Task: estimate the DFT (LDA) result for Ag2HgSnS2Se2 [#42].
Answer: bulk modulus 63 GPa

Task: estimate the revTPSS result for the lithium antimonide Li3Sb [#223].
Answer: volume 18.0 Å³/atom
Experiment gives Li3Sb (Fm-3m) a volume of 17.75 Å³/atom (diffraction).

Task: estimate the hybrid DFT (HSE06) result for TaVGe2Si2 [#12].
Answer: density of states within about 0.2 eV of the Fermi level 0.271 states/eV per atom

Q: What does SevenNet-l3i5 (machine-learned potential) give for intermetallic Nb8In [#69]?
A: The energy of formation is 0.06 eV/atom.

Q: What does MS-PBEl give for InBSb2 [#160]?
A: The energy of formation is 0.34 eV/atom.

Q: What does r2SCAN-L give for intermetallic FeBe3 [#123] (+1.6% uniaxial strain along [110], other dimensions held) (remark: not the ground state; doubtful: it relaxed to a cell whose proportions differ from the given one's by over 8%)?
A: The net moment is 0.00 μB/atom.

Q: What does DFT (r2SCAN) give for intermetallic NiPd2In3 [#164] (remark: without LO-TO splitting)?
A: The top optical phonon is 165 cm-1.

Q: What does DFT (r2SCAN) give for intermetallic Nb2VAl3 [#12]?
A: The volume is 15.8 Å³/atom.

Task: estimate the WC result for the tantalum iridium silicide TaIrSi [#216] (-1.5% biaxial strain in the (001) plane).
Answer: energy relative to the unstrained cell 7.033 meV/atom and mean in-plane stress, positive in tension -4.192 GPa

Task: estimate the DFT (r2SCAN) result for In6P3AsSb2 [#156] (-1.5% uniaxial strain along [1-100]).
Answer: computed band gap 0.00 eV

Task: estimate the DFT (LDA) result for ZrHfS3Te [#156] (-0.5% biaxial strain in the (0001) plane).
Answer: volume 23.0 Å³/atom

Task: estimate the DFT-PBEsol result for Ca2Au [I4/mmm].
Answer: lowest optical phonon at the zone centre (negative if imaginary) 115.3 cm⁻¹, resistivity from phonons at 300 K (in the basal plane) 11.91 μΩ cm, resistivity from phonons at 300 K (along c) 11.23 μΩ cm, electron-phonon coupling constant λ 0.237 and electrons' mean free path at 300 K 12.10 nm

Q: What does DFT (r2SCAN) give for KLiO [F-43m] (on the lattice of LiAgO)?
A: The lowest optical phonon at the zone centre (negative if imaginary) is 256.6 cm⁻¹.

Task: estimate the DFT-PBEsol result for the strontium manganese tin germanide Sr4Mn4Sn3Ge [#107] (remark: not the ground state; doubtful: the cell and its end members may not have kept one structure).
Answer: energy of mixing from SrMnSn and SrMnGe in the P4/nmm structure 14.58 meV/atom

Task: estimate the rSCAN result for intermetallic TaRu2Al3 [#99] (remark: doubtful: it includes the strain energy of another functional's geometry).
Answer: energy of formation -0.61 eV/atom

Q: What does DFT (LDA) give for Sn2TaSe4Te2 [#12]?
A: The computed band gap is 0.00 eV.

Task: estimate the DFT (r2SCAN) result for intermetallic HfTaWMo [#6].
Answer: energy of formation 0.04 eV/atom

Q: What does DFT-PBEsol give for ordered Ta0.5Nb2.5Fe [#139]?
A: The lowest optical phonon at the zone centre (negative if imaginary) is 128.5 cm⁻¹.

Q: What does hybrid DFT (HSE06) give for the rubidium gold chloride Rb3AuCl2 [#71]?
A: The density is 3.663 g/cm³, the mean distance to the nearest neighbour is 3.336 Å, the lattice constant a is 4.785 Å, the lattice constant b is 6.832 Å, the lattice constant c is 14.54 Å and the mean distance from the Cl site to its 6 nearest neighbours is 3.372 Å.

Q: What does DFT (r2SCAN) give for Cs2AgTlCl5F [#107]?
A: The density is 4.588 g/cm³, the mean distance to the nearest neighbour is 2.718 Å, the lattice constant a is 7.507 Å, the lattice constant c is 9.947 Å, the mean distance from F to its 2 nearest neighbours is 2.310 Å and the mean distance from Cl to its 2 nearest neighbours is 2.664 Å.

Q: What does HSE06+D3(BJ) give for the zirconium telluride ZrTe [#129] (+2.4% biaxial strain in the (001) plane)?
A: The energy relative to the unstrained cell is 17.83 meV/atom and the mean in-plane stress, positive in tension is 4.817 GPa.

Task: estimate the r2SCAN+D3(BJ)-ATM result for In2Ga3P4Sb [#160] (+0.8% biaxial strain in the (0001) plane).
Answer: computed band gap 0.00 eV

Q: What does DFT (r2SCAN) give for ScGaN2 [P2/m] (remark: without LO-TO splitting)?
A: The top optical phonon is 714 cm-1.

Task: estimate the DFT (r2SCAN) result for the scandium cobalt aluminum germanide Sc3CoAl3Ge2 [#189].
Answer: volume 16.8 Å³/atom

Task: estimate the MN15-L result for alpha-oxygen (O) (at 4.5 GPa).
Answer: largest spin moment on one atom 0.842 μB

Q: What does AM05 give for rock-salt ZrN [#225] (-0.8% biaxial strain in the (111) plane) (remark: without LO-TO splitting)?
A: The top optical phonon is 509 cm-1.

Q: What does DFT-PBEsol give for intermetallic TaRh2Ga [#123] (remark: without LO-TO splitting)?
A: The top optical phonon is 223 cm-1.

Q: What does r2SCAN-L give for ordered Cs0.75K0.25Au [#221]?
A: The energy of formation is -0.37 eV/atom.

Q: What does DFT (LDA) give for Pb2MgSSe2 [Imm2]?
A: The volume is 24.1 Å³/atom.

Q: What does rev-vdW-DF2 give for intermetallic PtMn [#123] (+1.6% uniaxial strain along [001])?
A: The computed band gap is 0.00 eV.
Experiment gives unstrained PtMn (P4/mmm) a band gap of 0 eV (metallic, no gap).

Task: estimate the DFT-PBEsol result for intermetallic V7Pt [#139].
Answer: elastic constant C33 368.1 GPa, elastic constant C44 73.86 GPa, Poisson's ratio (Hill average) 0.329, longitudinal speed of sound in a polycrystal 6.186 km/s, transverse speed of sound in a polycrystal 3.123 km/s and elastic Debye temperature 442.6 K

Q: What does hybrid DFT (HSE06) give for Mg3Hf4Zr2N3 [P-1]?
A: The density of states within about 0.4 eV of the Fermi level is 0.398 states/eV per atom.